Simulation summary

With GGA-PBEsol, we obtain for Hg1 La1 Pd4 (space group F4̄3m, #216) an average volume per atom of 18 Å3/atom. Calculations on Al2 Au2 U1 (space group Cmme, #67) with MACE-MPA-0 (machine-learned potential) (remark: not the ground state) yield an average volume per atom of 20 Å3/atom. With r2SCAN meta-GGA, we obtain for F1 I1 Rb1 (space group Fmmm, #69) an average volume per atom of 30 Å3/atom. With r2SCAN meta-GGA, we obtain for C1 Cr1 Na3 O7 Si1 (space group P2₁/m, #11) an average volume per atom of 11 Å3/atom. With GGA-PBEsol, we obtain for Ag1 F2 Li1 (space group P4/mmm, #123) an average volume per atom of 13 Å3/atom. With MACE-MPA-0 (machine-learned potential), we obtain for Co1 Cu1 Ni1 (space group P4mm, #99) an average volume per atom of 11 Å3/atom. With GGA-PBEsol, we obtain for Co7 Pt1 (space group Fm3̄m, #225) an average volume per atom of 11 Å3/atom. Experimentally, Ag1 As1 O3 (Pca21) has a volume of 13.57 Å³/atom (diffraction). With GGA-PBEsol, we obtain for Ag1 As1 O3 (space group C2/m, #12) an average volume per atom of 12 Å3/atom. Calculations on Cr5 W1 (space group P1̄, #2) with HISS+SOC yield an average volume per atom of 12 Å3/atom. With GGA-PBEsol, we obtain for Ge1 O10 Sc4 Si1 (space group I4̄m2, #119) an average volume per atom of 13 Å3/atom. Calculations on Ni3Cu (space group P4/mmm) with MEAM (force field) yield an average volume per atom of 11 Å3/atom. With r2SCAN meta-GGA, we obtain for La1 Lu1 S3 (space group Pnma, #62) an average volume per atom of 24 Å3/atom.